Computed values

[r2SCAN meta-GGA] MoMn5Si2 (P-4m2, No. 115) (remark: doubtful): magnetic moment = 0.91 Bohr magnetons per atom
[HSEsol] In2AgMnTe4 (I-42m, No. 121), biaxial ε_∥ = +3%, (001) plane: magnetic moment = 0.51 Bohr magnetons per atom
[r2SCAN meta-GGA] Fe2CoPd (P-6m2), on the lattice of Fe2CoNi: magnetic moment = 1.84 Bohr magnetons per atom
[GGA-PBEsol] BiGd4SbN4 (P4/mmm, No. 123), in the unit cell of Gd4BiSbO4: magnetic moment = 2.47 Bohr magnetons per atom
[r2SCAN meta-GGA] Ag3Co4 (R-3m, No. 166), [11-20] axis strained uniaxially by -0.75%: magnetic moment = 1.06 Bohr magnetons per atom
[r2SCAN meta-GGA] Co3Ir2 (I4/mmm, No. 139) (remark: doubtful): magnetic moment = 0.48 Bohr magnetons per atom
[AM05] Ga2Ni4FeMn (P4/mmm, No. 123), [001] axis strained uniaxially by +2%: magnetic moment = 0.95 Bohr magnetons per atom
[r2SCAN meta-GGA] Ga3Np (P4/mmm, No. 123) (remark: not the ground state): magnetic moment = 0.00 Bohr magnetons per atom
[PBEsol+SOC] AlFe2RuC (P4/mmm, No. 123): magnetic moment = 0.57 Bohr magnetons per atom
[optB88-vdW] Au2Pt9Mn (P4/mmm, No. 123), biaxial ε_∥ = +1.5%, (100) plane: magnetic moment = 0.38 Bohr magnetons per atom
[GGA-PBEsol] high-temperature trivanadium pentoxide, P = 5 GPa: magnetic moment = 0.58 Bohr magnetons per atom
[LDA (VWN)] PdFeLa2Ge4 (Amm2, No. 38), FM spin arrangement: magnetic moment = 0.16 Bohr magnetons per atom
[HSE06 hybrid DFT] CrSiO3 (Pmma, No. 51), in the unit cell of ZnSiO3: magnetic moment = 0.80 Bohr magnetons per atom
[r2SCAN meta-GGA] NiCoCaGe2 (I-4m2, No. 119): magnetic moment = 0.22 Bohr magnetons per atom
[GGA-PBEsol] cubic SrVO3 (Pm-3m) (remark: doubtful: the k-mesh, or the interpolation on it, may be too coarse): magnetic moment = 0.05 Bohr magnetons per atom
[HSE06 hybrid DFT] InZnEu (Imm2, No. 44): magnetic moment = 2.40 Bohr magnetons per atom [experiment: InZnEu (alloy, Imma): saturation moment per atom 2.333 μB (in a saturating field, 5 K, magnetisation)]